Computed values

- rhombohedral AgCu (R-3m): MEAM (force field) volume 14.7 Å³/atom
- monoclinic NpSi<sub>2</sub> (C2/c): GGA-PBEsol shortest distance from Np to its first shell of neighbours 2.963 Å, longest distance from Np to its first shell of neighbours 3.056 Å
- Hg3ZnS2Se2 (P3m1), +1% uniaxial strain along [1-100]: LDA energy relative to the unstrained cell 0.296 meV/atom, uniaxial stress, positive in tension 0.423 GPa
- cadmoselite (CdSe), +2.25% [0001]/[11-20] shear strain: GGA-PBEsol mean electron effective mass 0.05 m_e; vs lab value: unstrained CdSe (P63mc): electron mass = 0.13 m_e (at Γ)
- Rh3IrAl4 (P4/mmm), at 10 GPa: vdW-DF-C09 density of states within about 0.2 eV of the Fermi level 0.275 states/eV per atom
- tetragonal RbKSc<sub>2</sub>P<sub>2</sub>O (I4mm), keeping the RbKSc<sub>2</sub>As<sub>2</sub>O lattice: HSE computed smallest direct gap 0.837 eV
- tetragonal Hf<sub>2</sub>Ni<sub>2</sub>AlAs (I-42d), uniaxially strained by +1% along [001]: MACE-MPA-0 (machine-learned potential) volume 17.0 Å³/atom
- tetragonal InRuNi<sub>2</sub>C (P4/mmm): HSE elastic constant C33 530.7 GPa, elastic constant C44 87.06 GPa, Poisson's ratio (Hill average) 0.325, longitudinal speed of sound in a polycrystal 6.026 km/s, transverse speed of sound in a polycrystal 3.067 km/s, elastic Debye temperature 447.2 K
- rhombohedral In<sub>2</sub>GaAlP<sub>4</sub> (R3m), (0001) plane strained biaxially by -1.6%: LAK hole mass (harmonic mean over directions) 0.323 m_e
- tetragonal Ni<sub>2</sub>Ge (P4/nmm), ε<sub>biax</sub> = +2% in the (001) plane, all other strains zero: r²SCAN mean distance to the nearest neighbour 2.339 Å, shortest distance from Ni to its first shell of neighbours 2.319 Å, longest distance from Ni to its first shell of neighbours 2.727 Å
- orthorhombic Mn<sub>2</sub>Mo<sub>2</sub>Cr<sub>3</sub>Ru (Pmmm): BEEF-vdW (remark: doubtful) computed band gap 0.00 eV
- YFeIn5 (P4/mmm): LDA (remark: not the ground state) net magnetic moment 0.16 μB/atom
- hexagonal CrMoP<sub>2</sub> (P-6m2), P-6m2 configuration, 19% heteroatomic pairs: PBEsol+DMFT largest lasting moment of a d shell in the paramagnet 0.393 μB, largest instantaneous moment of a d shell 1.969 μB, mass enhancement of the quasiparticles 1.306
- cubic BaPuO<sub>3</sub>: GGA-PBEsol volume 16.4 Å³/atom; vs lab value: BaPuO3 (Pnma): volume = 16.84 Å³/atom (diffraction)
- trigonal InNi<sub>8</sub>CuSn<sub>2</sub> (P3m1), keeping the PdNi<sub>8</sub>CuSn<sub>2</sub> lattice: r²SCAN mean distance to the nearest neighbour 2.511 Å, mean distance from the In site to its 8 nearest neighbours 2.523 Å
- tetragonal FeCoGa (I4mm): SevenNet-0 (machine-learned potential) (remark: doubtful: it relaxed to a cell whose proportions differ from the given one's by over 8%; without LO-TO splitting) highest zone-center phonon frequency 241 cm-1